When Hf2GeTiO8 [Pmm2] is calculated with DFT-PBEsol, the ΔH_f is -2.8 eV atom⁻¹.
When fcc copper is calculated with DFT-PBEsol, the V/N is 11 Å³/atom. Experimentally, Cu (Fm-3m) has a volume of 11.81 Å³/atom (diffraction).
When the vanadium indium oxide V2In4O9 [Pbam] is calculated with DFT-r2SCAN, the net spin moment is 0.0 Bohr magnetons per atom.
We ran DFT-PBE on SiO2 (silicon(IV) oxide) [Ima2] (+2.25% biaxial strain in (100), no Poisson relaxation) and found that its average electron effective mass is 1.20 m₀. As measured, SiO2 (amorphous) has an electron mass of 0.5 m_e (film, tunnelling effective mass, thermally grown thin oxide, Fowler-Nordheim tunnelling).